| Crystal | Symmetry | Case | Theory | Remark | Result | experimental value |
|---|---|---|---|---|---|---|
| AuCu₂Zn | Pmmm, no. 47 | - | DFT (r2SCAN) | doubtful: the average over energy may be far from the value at the Fermi level itself, and can even change the other way | average DOS within approximately ±0.2 eV of the Fermi level 0.280 states/eV per atom | - |
| CdHg₃Zn₂Te₆ | P3m1, no. 156 | - | r2SCANh | - | calculated E_gap 0.8 eV | - |
| ScTeBr | C2/m, no. 12 | - | rVV10 | - | effective mass of electrons 1.12 mₑ | - |
| CdSe | Fm-3m | -1% biaxial strain in the (001) plane | DFT (r2SCAN) | - | V/N 23 A^3/atom | unstrained CdSe (P63mc): volume 28.05 Å³/atom (diffraction) |
| Sr2MnO3 | Immm | +1% uniaxial strain along [010] | rigid-ion Morse (force field) | doubtful: it relaxed to a cell whose proportions differ from the given one's by over 8% | strain energy 0.689 meV atom⁻¹; uniaxial stress σ (positive in tension) 1.385 GPa | - |
| CaPt3Al2 | P6/mmm | - | optB86b-vdW | doubtful | average DOS within approximately ±0.4 eV of the Fermi level 0.268 states/eV per atom | - |
| Cd₂AgZn | Pm, no. 6 | - | DFT-PBEsol | - | theoretical density 9.251 g cm⁻³; mean nearest-neighbour distance 2.749 Å; unit cell dimension a 2.951 Å; b 4.510 Å; lattice constant c 5.542 Å; angle β between the conventional lattice vectors a and c 104.3 deg | - |
| ordered BaCaSi₀.₅Ge₀.₅Te₄ | Pm, no. 6 | - | r2SCAN+rVV10 | doubtful: it includes the strain energy of another functional's geometry | ΔHf -1.1 eV/atom | - |
| Sc₂CuAuC | P4/mmm, no. 123 | at 4 GPa | DFT-PBEsol | - | calculated E_gap 0.0 eV | - |
| Hf₂N₂Se | Immm, no. 71 | - | TASK | - | directional harmonic mean hole mass ⟨1/mh*⟩⁻¹ 0.542 mₑ | - |
| iridium diboride | P6₃/mmc, no. 194 | - | DFT-PBEsol | - | ΔHf -0.1 eV/atom | - |
| CaInGeH | P3m1, no. 156 | - | DFT (r2SCAN) | - | V/N 20 A^3/atom | - |
| BeZn₃Te₄ | P4̄m2, no. 115 | +2.4% biaxial strain parallel to (100) | DFT (LDA) | - | strain energy 9.853 meV atom⁻¹; average in-plane stress (tensile positive) 2.574 GPa | - |
| HfTiMn4 | F-43m | - | PET-OMat-S (machine-learned potential) | - | aggregate compressional wave velocity VP 5.003 km s⁻¹; shear sound speed (polycrystalline) 2.179 km s⁻¹; elastic Debye temperature θD 309.0 K | - |
| Ge₇C | Amm2, no. 38 | - | SOGGA | - | V/N 20 A^3/atom | - |
| Ba₂AuAs | R3m, no. 160 | - | DFT (LDA) | doubtful | directional harmonic mean hole mass ⟨1/mh*⟩⁻¹ 1.150 mₑ | - |
| LiZrSe₂ | P3̄m1, no. 164 | - | DFT-PBEsol | - | average DOS within approximately ±0.4 eV of the Fermi level 0.385 states/eV per atom | - |
| Ag₂NaAsSe₄ | I4̄, no. 82 | - | DFT (r2SCAN) | - | theoretical density 4.765 g cm⁻³; mean nearest-neighbour distance 2.489 Å; unit cell dimension a 5.981 Å; lattice constant c 12.27 Å; ⟨d⟩ from the Na site to its 4 NNs 2.803 Å | - |
| Sc₂SbAsO₆ | R3m, no. 160 | +0.8% biaxial strain parallel to (101̄0) | DFT (r2SCAN) | - | minimum optical phonon frequency ω_min at the Γ point (imaginary modes negative) 74.94 cm-1 | - |
| Nb₄B₂SnS | P6̄m2, no. 187 | - | DFT (LDA) | - | average DOS within approximately ±0.2 eV of the Fermi level 0.395 states/eV per atom | - |
| ordered ZnSi₀.₅Ge₀.₅Se₃ | R3, no. 146 | -1.5% [0001] uniaxial strain | rVV10 | - | strain energy 0.614 meV atom⁻¹; uniaxial stress σ (positive in tension) -0.574 GPa | - |
| Ti₂Ta₂C₃ | C2/m, no. 12 | in the Cr₂Ta₂C₃ lattice | DFT (r2SCAN) | - | calculated E_gap 0.0 eV | - |
| ordered SnSi₀.₅Ge₀.₅Se₃ | R3, no. 146 | - | DFT (LDA) | - | average DOS within approximately ±0.4 eV of the Fermi level 0.384 states/eV per atom; isotropic shear modulus μ (Hill approximation) 17.45 GPa; VRH-averaged elastic modulus E 47.28 GPa; highest Γ-point phonon frequency of the simulation cell 297.1 cm-1; mixing energy relative to SnGeSe₃ and SnSiSe₃ in the R3̄ structure 6.665 meV atom⁻¹; isotropic Poisson ratio (VRH) 0.354 | - |
| TaWRu₄Rh₂ | C2/m, no. 12 | - | r2SCAN+SOC | - | average DOS within approximately ±0.2 eV of the Fermi level 0.843 states/eV per atom | - |
| MgZn4Se2Te3 | R3m | +1% uniaxial strain along [1-100] | DFT (r2SCAN) | - | minimum optical phonon frequency ω_min at the Γ point (imaginary modes negative) 28.61 cm-1 | - |
| Bi₂Ir | Fm3̄m, no. 225 | - | DFT (LDA) | - | elastic tensor component C44 26.85 GPa; isotropic Poisson ratio (VRH) 0.360; aggregate compressional wave velocity VP 3.460 km s⁻¹; shear sound speed (polycrystalline) 1.618 km s⁻¹; elastic Debye temperature θD 188.3 K | - |
| wolframite-type gallium orthotantalate | - | +2.4% biaxial strain parallel to (001) | hybrid DFT (HSE06) | - | unit cell dimension a 4.706 Å; b 5.706 Å; lattice constant c 4.870 Å; theoretical density 7.991 g cm⁻³; mean nearest-neighbour distance 1.933 Å; minimum first-shell coordination distance d_min of Ta 1.906 Å | GaTaO4 (P2/c): a = 4.592, b = 5.569, c = 4.965 Å (powder, Rietveld refinement, on the paper's own axes) |
| SrMg₅N₂Sb₂ | I4/mmm, no. 139 | - | DFT-PBEsol | - | elastic Debye temperature θD 449.2 K | - |
| CuPN₂ | I4̄2d, no. 122 | +2.4% [001] uniaxial strain | AM05 | - | strain energy 3.606 meV atom⁻¹; uniaxial stress σ (positive in tension) 5.138 GPa | - |
| ordered Si₀.₅Ge₀.₃₇₅Sn₀.₁₂₅ | Pm, no. 6 | - | DFT (r2SCAN) | - | V/N 23 A^3/atom | - |
| Ga2S2Se | Imm2 | - | MACE-MPA-0+D3(BJ) (machine-learned potential) | - | ΔHf -0.7 eV/atom | - |
| ZrCoBi | F-43m | -2% uniaxial strain along [110] | PET-MAD-S 1.6 (machine-learned potential) | - | V/N 19 A^3/atom | - |